{"compound": "monoclinic LiLuO₂", "space_group": "P2₁/c", "system": "compare: structure", "method": "RPBE", "GGA-RPBE atomic volume [Å3/atom]": 11.09, "formation energy computed using the RPBE functional [eV per atom]": -2.685}
{"compound": "orthorhombic LiLu₂NbO₆", "space_group": "Pnnm", "method": "HSE06", "computed energy gap [eV]": 4.98}
{"compound": "cubic NbNiAl", "space_group": "F4̄3m", "method": "r2SCAN", "formation energy from the elements [eV per atom]": -0.40}
{"compound": "tetragonal CaFePH", "space_group": "P4/nmm", "method": "r2SCAN", "computed energy gap [eV]": 0.00}
{"compound": "tetragonal Na₄IrO₄", "space_group": "I4/m", "method": "r2SCAN", "formation energy from the elements [eV per atom]": -1.44}
{"compound": "rhombohedral MnFeO₃", "space_group": "R3", "method": "r²SCAN+U", "formation energy from the elements [eV per atom]": -1.81}
{"compound": "orthorhombic NaCuTe", "space_group": "Pnma", "method": "HSEsol", "formation energy from the elements [eV per atom]": -0.63}
{"compound": "orthorhombic Ce₃Ga₅", "space_group": "Cmcm", "method": "PBE", "formation energy from the elements [eV per atom]": -0.57}
{"compound": "PN2H", "space_group": "P212121", "method": "PBEsol", "cell volume per atom [Å3/atom]": 9.6}
{"compound": "FeGe2TaO8", "space_group": "Pm", "method": "r²SCAN+U", "cell volume per atom [Å3/atom]": 10.3}
{"compound": "CaAgP", "space_group": "P-62m", "method": "r2SCAN", "net magnetic moment μ [μ_B/atom]": 0.00}
{"compound": "orthorhombic NdIrGe", "space_group": "Pnma", "method": "PBE", "calculated density [g cm⁻³]": 11.18, "E_hull (compound itself excluded from the hull) [meV atom⁻¹]": -8, "Fermi-level density of states [per eV per atom]": 0.50}
{"compound": "BaPt", "space_group": "P63/mmc", "method": "PBE", "formation energy from the elements [eV per atom]": -0.80}
{"compound": "orthorhombic EuAuIn₂", "space_group": "Cmcm", "method": "PBE", "cell volume per atom [Å3/atom]": 25.2, "expt.": "volume = 24.37 Å³/atom (diffraction)"}
{"compound": "orthorhombic PbGaB₂O₅F", "space_group": "Pmn2₁", "method": "PBE", "cell volume per atom [Å3/atom]": 13.0}
{"compound": "tetragonal Co₅Ga₃", "space_group": "P4/mmm", "method": "r2SCAN", "cell volume per atom [Å3/atom]": 11.7}
{"compound": "hexagonal ZrTiGa", "space_group": "P6₃/mmc", "method": "r2SCAN", "cell volume per atom [Å3/atom]": 17.9}
{"compound": "monoclinic CsNiO₂", "space_group": "C2/m", "method": "r²SCAN+U", "cell volume per atom [Å3/atom]": 21.9}
{"compound": "tetragonal InBr", "space_group": "P4mm", "method": "r2SCAN", "net magnetic moment μ [μ_B/atom]": 0.00}
{"compound": "tetragonal La₃O₄I", "space_group": "P4/mmm", "method": "r²SCAN+rVV10", "net magnetic moment μ [μ_B/atom]": 0.00}
{"compound": "K2TcOF4", "space_group": "P4/mmm", "method": "HSE06", "computed direct gap Eg^dir [eV]": 3.31, "calculated density [g cm⁻³]": 3.16}
{"compound": "Pt2SeBr2", "space_group": "C2/c", "method": "r²SCAN+rVV10", "formation energy from the elements [eV per atom]": -0.31}
{"compound": "orthorhombic Rb₂MnSe₂", "space_group": "Ibam", "method": "r2SCAN", "cell volume per atom [Å3/atom]": 33.0, "expt.": "volume = 33.13 Å³/atom (diffraction)"}
{"compound": "tetragonal EuCuTeF", "space_group": "P4/nmm", "method": "HSE06", "computed direct gap Eg^dir [eV]": 2.18}
{"compound": "monoclinic KNaCdTe₂", "space_group": "C2/m", "method": "PBE", "calculated density [g cm⁻³]": 3.93, "E_hull (compound itself excluded from the hull) [meV atom⁻¹]": 17, "E_coh [eV per atom]": 2.30}
{"compound": "MgVS2", "space_group": "R-3m", "method": "r2SCAN", "calculated density [g cm⁻³]": 3.43, "E_hull (compound itself excluded from the hull) [meV atom⁻¹]": 61, "E_coh [eV per atom]": 4.51}
{"compound": "monoclinic Mn₂Se₂O₇", "space_group": "C2", "method": "r²SCAN+U+rVV10", "computed direct gap Eg^dir [eV]": 1.63}
{"compound": "monoclinic BiGaO₃", "space_group": "Cm", "system": "gap: HSE06, wavelength: 589, thickness: 500", "method": "r²SCAN+rVV10", "computed Kane energy at the minimum direct band gap [eV]": 2.62}
{"compound": "NiRu3Os2Ir2", "space_group": "Cmmm", "method": "PBE", "incompressibility [GPa]": 326}
{"compound": "YRhTe", "space_group": "F-43m", "system": "compare: mixture", "method": "BEEF-vdW", "E_f (BEEF-vdW) [eV per atom]": -1.082, "BEEF-vdW ensemble standard deviation of the formation energy [eV per atom]": 0.164, "uncertainty in the energy above the competing-phase mixture [meV atom⁻¹]": 73, "proportion of ensemble members predicting it to be more stable than the competing-phase mixture [%]": 66}
{"compound": "Ba2NiNbO6", "space_group": "R-3m", "method": "PBE+U", "computed energy gap [eV]": 1.56}
{"compound": "cubic Ti₃HgN", "space_group": "Pm3̄m", "method": "PBEsol", "remark": "the magnetic order is undecided", "largest atom-resolved magnetic moment [μB]": 0.14, "saturation magnetization [T]": 0.11, "spin polarization ratio at the Fermi energy (absolute value) [%]": 8, "lowest energy among non-FM spin configurations, referenced to FM [meV per magnetic atom]": 1}